Simulation summary

[GW (G0W0 from PBE)] ordered Sc0.5Ga0.5N (P-4m2): theoretical smallest direct gap = 3.760 eV
[GW (G0W0 from PBE)] PbZnS2 (P-4m2): theoretical smallest direct gap = 2.136 eV
[GW (G0W0 from PBE)] ordered CdS0.5Se0.5 (P-4m2): theoretical smallest direct gap = 1.548 eV
[GW (G0W0 from PBE)] antifluorite Li2Te: theoretical smallest direct gap = 4.641 eV
[GW (G0W0 from PBEsol)] rock-salt NaCl (Fm-3m), at 8 GPa: theoretical smallest direct gap = 8.869 eV [measured: NaCl (Fm-3m) at ambient pressure: band gap = 8.77 eV (direct)]
[HSE06@PBE] α-LiAlO2, +1.6% (11-20) biaxial strain, out-of-plane dimension fixed: theoretical smallest direct gap = 7.998 eV
[GLLB-SC] CaMg2N2 (P-3m1), -0.8% biaxial strain in the (0001) plane: theoretical smallest direct gap = 4.351 eV [measured: unstrained CaMg2N2 (trigonal P-3m1): band gap = 3.2 eV (powder, 300 K, diffuse reflectance)]
[r2SCAN0] α-B (R-3m), -3% (0001) biaxial strain, out-of-plane dimension fixed: theoretical smallest direct gap = 2.505 eV [measured: B (amorphous): smallest direct gap = 1.38 eV (film, from spectral dependence of imaginary permittivity, optical constants)]
[PBEsol] wurtzite BP, (11-20) biaxial strain, ε = -1.2%: theoretical smallest direct gap = 2.513 eV [measured: BP (F-43m): smallest direct gap = 4.25 eV (film, photo- and electroreflectance)]
[rev-vdW-DF2] HfSiC2 (R3m): theoretical smallest direct gap = 1.275 eV
[PBEsol] vacancy-ordered double perovskite Rb2ZrCl6, at the lattice parameters of Rb2TiCl6: theoretical smallest direct gap = 3.453 eV
[r2SCAN] In3AlN4 (R-3m): theoretical smallest direct gap = 1.331 eV
[PBEsol] zincblende InP, ε_[111] = -1.2%, uniaxial: theoretical smallest direct gap = 0.525 eV [measured: unstrained InP (sphalerite, F-43m): band gap = 1.35 eV (at Γ)]
[GW (G0W0 from PBE)] Sc2GaN3 (P-3m1): theoretical smallest direct gap = 3.022 eV
[GW (G0W0 from PBE)] wurtzite MgSe, at 3 gigapascals: theoretical smallest direct gap = 4.333 eV [measured: MgSe (zinc blende, F-43m) at ambient pressure: band gap = 4.05 eV (300 K)]
[HSE06@PBE] BeZnSeTe (R3m): theoretical smallest direct gap = 2.329 eV
[GW (G0W0 from PBE)] TlCl (Fm-3m): theoretical smallest direct gap = 3.961 eV [measured: TlCl (Pm-3m): smallest direct gap = 3.42 eV]
[PBE] chalcopyrite AgGaS2 (I-42d): theoretical smallest direct gap = 0.839 eV [measured: band gap = 2.63 eV (chalcopyrite, direct)]
[PBE0] antifluorite Li2Se (Fm-3m), (111) biaxial strain, ε = +1%: theoretical smallest direct gap = 5.026 eV
[GW (G0W0 from PBE)] rock-salt SrO (Fm-3m), +0.75% biaxial strain in the (001) plane: theoretical smallest direct gap = 5.039 eV [measured: unstrained SrO (NaCl structure, Fm-3m): smallest direct gap = 5.79 eV (2 K, at X)]
[PBEsol] Sc2InN3 (I4/mmm), (001) biaxial strain, ε = -0.75%: theoretical smallest direct gap = 0.436 eV
[PBEsol] ordered Cd0.5Zn0.5S0.5Se0.5 (P3m1): theoretical smallest direct gap = 1.118 eV [measured: Cd0.5Zn0.5S0.5Se0.5 (wurtzite, P63mc): band gap = 2.45 eV (film, 300 K, optical transmission)]
[HSE06@PBE] half-Heusler HfPtGe (F-43m), +2% biaxial strain in the (110) plane, other dimensions held: theoretical smallest direct gap = 1.460 eV
[PBEsol] NaCl-type LiI, (001) biaxial strain, ε = -0.75%: theoretical smallest direct gap = 4.381 eV [measured: unstrained LiI (rock salt, Fm-3m): band gap = 6.1 eV (mostly low-temperature values)]